Calculated properties

According to optB86b-vdW, Pt4SbTe7 (P3m1) has a ΔEf of -0.38 eV/atom.
According to DFT-r2SCAN, MnFe7C (No. 107) has a ΔEf of 0.08 eV/atom.
According to DFT-r2SCAN, FeOsAs4 (No. 18) has a ΔEf of -0.19 eV/atom.
According to DFT-r2SCAN, Ti9Be4B8Te3 (P-62m) has a ΔEf of -0.71 eV/atom.
At the DFT-r2SCAN level, RaAu2Si2 (No. 139) shows a ΔEf of -0.34 eV/atom.
At the r2SCAN+U level, Cr2ClF5 (No. 109) shows a ΔEf of -2.73 eV/atom.
At the r2SCAN+rVV10 level, SbBO3 (Pbcm) shows a ΔEf of -1.97 eV/atom.
At the r2SCAN+U+rVV10 level, KFeO2 (No. 19) shows a ΔEf of -1.79 eV/atom. Measurements on KFeO2 (Pbca) find a formation enthalpy of -691 kJ/mol (298 K, thermochemical tables).
At the DFT-PBE level, Ce2TcSi3 (P6/mmm) shows a ΔEf of -0.64 eV/atom.
At the HSEsol level, vacancy-ordered double perovskite Cs2TeBr6 shows a ΔEf of -1.18 eV/atom.
At the r2SCAN+rVV10 level, Rb5Sb4 (No. 12) shows a ΔEf of -0.57 eV/atom.
At the DFT-PBE level, ferroelectric SnPS3 shows a ΔEf of -0.36 eV/atom.
At the DFT-PBE level, LaO (No. 164) shows a ΔEf of -2.76 eV/atom.
According to DFT-r2SCAN, RbNa2NbO4 (No. 121) has a ΔEf of -2.39 eV/atom.
According to DFT-PBE, NaI (P63/mmc) has a ΔEf of -1.25 eV/atom. In experiments on NaI (Fm-3m), the formation enthalpy is -288 kJ/mol, or -1.49 eV/atom (298 K).
According to DFT-r2SCAN, Nd5GeSb3 (No. 193) has a ΔEf of -1.19 eV/atom.
At the DFT-r2SCAN level, Heusler Ru2CrGe shows a ΔEf of -0.30 eV/atom.
At the DFT-r2SCAN level, Li2BeC (No. 63) shows a ΔEf of 0.02 eV/atom.
At the DFT-r2SCAN level, LuOCl (P4/nmm) shows a ΔEf of -3.32 eV/atom. Experimentally, LuOCl (R-3m) has a formation enthalpy of -981 kJ/mol, or -3.39 eV/atom (powder, 298 K, oxide melt drop solution calorimetry).
According to DFT-r2SCAN, Sr5Si3 (No. 140) has a ΔEf of -0.48 eV/atom. In the lab, Sr5Si3 (I4/mcm) shows a formation enthalpy of -350 kJ/mol, or -0.454 eV/atom (powder, 298 K, Knudsen effusion mass spectrometry and weight loss).
According to r2SCAN+rVV10, Rb2NaGdF6 (No. 87) has a ΔEf of -3.56 eV/atom.
According to r2SCAN+rVV10, TlAuS2 (No. 63) has a ΔEf of -0.14 eV/atom.
According to DFT-r2SCAN, K4O(O2) (No. 12) has a ΔEf of -1.17 eV/atom.
According to DFT-r2SCAN, Ba2MnSbO6 (No. 139) has a ΔEf of -2.45 eV/atom.
At the DFT-PBEsol level, LaCoC (No. 131) shows a ΔEf of -0.17 eV/atom.
According to DFT-r2SCAN, CaSc2ThO6 (No. 26) has a ΔEf of -3.79 eV/atom.
According to r2SCAN+D4, (NH2S2Cl)2(S2Cl2)(Cl2)2 (No. 5) has a ΔEf of -0.19 eV/atom.
According to r2SCAN+rVV10, Na5LiBiAs (No. 129) has a ΔEf of -0.52 eV/atom.
At the r2SCAN+rVV10 level, TaI2Cl2 (No. 71) shows a ΔEf of -1.11 eV/atom.
At the r2SCAN+U level, LiNi2O4 (No. 166) shows a ΔEf of -1.21 eV/atom.
According to DFT-r2SCAN, MgHAsO4 (No. 6) has a ΔEf of -1.74 eV/atom.
At the DFT-r2SCAN level, Sc4Be3Ge4 (R3m) shows a ΔEf of -0.65 eV/atom.